DFT results

GaNbO4 [I4_1md, No. 109]
functional: DFT-PBEsol
volume per atom: 10.9 Å3/atom
measured: GaNbO4 (C2): volume 12.59 Å³/atom (diffraction)

CsFeF6 [R-3m, No. 166]
functional: DFT-r2SCAN
remark: doubtful
effective mass of electrons: 6.67 m_0

Pd3ZnO6 [Cmmm, No. 65]
functional: DFT-r2SCAN
ΔHf: -0.77 eV atom⁻¹

BaMgCu2P2 [P-3m1, No. 164], +1% biaxial strain in the (11-20) plane, other dimensions held
functional: PET-MAD-S 1.6 (machine-learned potential)
lowest q = 0 optical phonon frequency ν_opt (minus sign if imaginary): 82.39 cm^-1

NaCl-type MgTe, +3% biaxial strain in the (111) plane
functional: DFT-r2SCAN
unit-cell parameter a: 6.031 Å
mass density: 4.606 g/cm3
mean nearest-neighbour (NN) spacing: 3.016 Å
d_min(Mg–first shell): 3.016 Å
maximum first-shell bond length around magnesium: 3.016 Å
strain along the (111) plane normal: -1.682 %
measured: unstrained MgTe (wurtzite, P63mc): density 3.85 g/cm³

In4N3P [Pm, No. 6]
functional: DFT-r2SCAN
lowest q = 0 optical phonon frequency ν_opt (minus sign if imaginary): 62.91 cm^-1

Zr2SiN [R-3m]
functional: DFT-PBEsol
incompressibility: 167 GPa

SrLaAg2Ga2 [P-3m1], +2.4% uniaxial strain along [11-20]
functional: r2SCAN+D3(BJ)-ATM
remark: doubtful
strain-induced change in total energy: 1.369 meV/atom